According to r²SCAN, tetragonal SrLa₂In₃ [P4/mmm, No. 123] has a formation energy per atom of -0.6 eV/atom.
According to r²SCAN, monoclinic CaV₂TeO₈ [C2/m, No. 12] has a formation energy per atom of -2.3 eV/atom.
According to r2SCAN+rVV10, monoclinic Rh₂TeSCl₂ [Cm, No. 8] has a formation energy per atom of -0.7 eV/atom.
According to r²SCAN, orthorhombic Na₂DyMoO₄(PO₄) [Ibca, No. 73] has a formation energy per atom of -2.7 eV/atom.
At the r²SCAN level, tetragonal Ni₄Cu₅ [I4/mmm, No. 139] shows a formation energy per atom of 0.0 eV/atom.
According to r²SCAN, rhombohedral Ba₂PbB₆O₁₂ [R3̄, No. 148] has a formation energy per atom of -2.7 eV/atom.
At the r²SCAN level, tetragonal RbBa₄F₁₀ [I4/mmm, No. 139] shows a formation energy per atom of -3.7 eV/atom.
At the r2SCAN+rVV10 level, triclinic C₂₂H₁₆O [P1̄, No. 2] shows a formation energy per atom of 0.0 eV/atom.
At the r²SCAN level, Ta4C2PS [P-6m2] shows a formation energy per atom of -0.8 eV/atom.
According to r²SCAN, rhombohedral Sc₂Rh₄ZnSn [R3̄m, No. 166] has a formation energy per atom of -0.9 eV/atom.
According to r2SCAN+rVV10, Rh3SeI7 [P3m1] has a formation energy per atom of -0.3 eV/atom.
At the r²SCAN level, orthorhombic NiPd₃Te₂ [Ibam, No. 72] shows a formation energy per atom of -0.2 eV/atom.
At the r²SCAN level, rhombohedral MgPd₄Ga₃ [R3, No. 146] shows a formation energy per atom of -0.7 eV/atom.
At the r2SCAN+rVV10 level, orthorhombic Li₂AgBr₃ [Imm2, No. 44] shows a formation energy per atom of -1.3 eV/atom.
At the r2SCAN+rVV10 level, triclinic C₂₃H₂₇N₃O₃S [P1, No. 1] shows a formation energy per atom of -0.2 eV/atom.
According to r²SCAN, Ba2MgAg6Ga [R-3m] has a formation energy per atom of -0.2 eV/atom.
At the r²SCAN level, hexagonal Zr₃NiRu₂Ga₃ [P6̄2m, No. 189] shows a formation energy per atom of -0.7 eV/atom.
According to r²SCAN, Y2AgP2O [C2/m] has a formation energy per atom of -1.8 eV/atom.
According to r2SCAN+rVV10, Cs4BrCl3 [Pm-3m] has a formation energy per atom of -2.2 eV/atom.
At the r2SCAN+U+rVV10 level, trigonal CsMgCrCl₆ [P312, No. 149] shows a formation energy per atom of -1.9 eV/atom.
At the r²SCAN level, monoclinic Pd₅Cu₂Au₅ [C2/m, No. 12] shows a formation energy per atom of -0.1 eV/atom.
According to r²SCAN, orthorhombic MgIrSn [Pnma, No. 62] has a formation energy per atom of -0.4 eV/atom.
At the r2SCAN+rVV10 level, orthorhombic BaSrCuTe₃ [Cmcm, No. 63] shows a formation energy per atom of -1.3 eV/atom.
Measurements on CuZn (Pm-3m) find a formation enthalpy of -23.9 kJ/mol. According to r²SCAN, orthorhombic CuZn [Pnma, No. 62] has a formation energy per atom of -0.1 eV/atom.
At the r2SCAN+rVV10 level, RbCd3Cl7 [C2/m] shows a formation energy per atom of -1.6 eV/atom.
According to r²SCAN, monoclinic Cu₃Ga₄ [C2/m, No. 12] has a formation energy per atom of -0.1 eV/atom.
According to r2SCAN+U, trigonal Ba₃Mn₂ScO₉ [P3̄m1, No. 164] has a formation energy per atom of -2.7 eV/atom.
According to r2SCAN+rVV10, C3H6N2O [I41/a] has a formation energy per atom of -0.3 eV/atom.
Measurements on Co2MnSi (Fm-3m) find a formation enthalpy of -169 kJ/mol (at 298 K, by direct synthesis calorimetry). At the r²SCAN level, tetragonal Co₂MnSi [P4/mmm, No. 123] shows a formation energy per atom of -0.4 eV/atom.
According to r2SCAN+U, orthorhombic CsFeO₄ [Pnma, No. 62] has a formation energy per atom of -0.9 eV/atom.
At the r²SCAN level, trigonal Ba₃Cu₂ [P3̄m1, No. 164] shows a formation energy per atom of 0.1 eV/atom.
According to r²SCAN, orthorhombic Co₂Al [Cmcm, No. 63] has a formation energy per atom of -0.3 eV/atom.